[r2SCANh] monoclinic Mg2Ge2As3P [C2]: ΔEf = -0.38 eV/atom
[HSEsol] pyrochlore lanthanum stannate: ΔEf = -2.73 eV/atom [expt.: formation enthalpy = -3091 kJ/mol (drop solution calorimetry with the oxides' enthalpies)]
[r2SCAN] monoclinic Sc3Ti2N4 [C2/m]: ΔEf = -1.90 eV/atom
[r2SCAN] 1T-titanium(IV) telluride [P-3m1]: ΔEf = -0.83 eV/atom [expt.: formation enthalpy = -0.736 eV/atom]
[r2SCAN] hexagonal AlHf4N3 [P63/mmc]: ΔEf = -1.54 eV/atom
[HSEsol] orthorhombic CaPb3Se4 [Cmmm]: ΔEf = -1.00 eV/atom
[r2SCAN] Hg4Te3S [I-42m]: ΔEf = -0.19 eV/atom
[r2SCAN] trigonal Y3As2Te [P-3m1]: ΔEf = -1.79 eV/atom